First-principles data

When In2Ag3Au (space group No. 187) (at 8 GPa) is calculated with DFT-PBEsol, the volume is 17.3 Å³/atom.

In experiments on HgS (P3121), the volume is 23.55 Å³/atom (diffraction). We ran SevenNet-0 (machine-learned potential) on HgS (space group P3121) and found that its volume is 22.7 Å³/atom.

We ran PBEsol+D3 on vacancy-ordered double perovskite Rb2SnBr6 (space group Fm-3m) and found that its volume is 33.1 Å³/atom.

When Zn3GeO4 (space group No. 8) (at 2 GPa) is calculated with PET-OMat-S (machine-learned potential), the volume is 13.1 Å³/atom.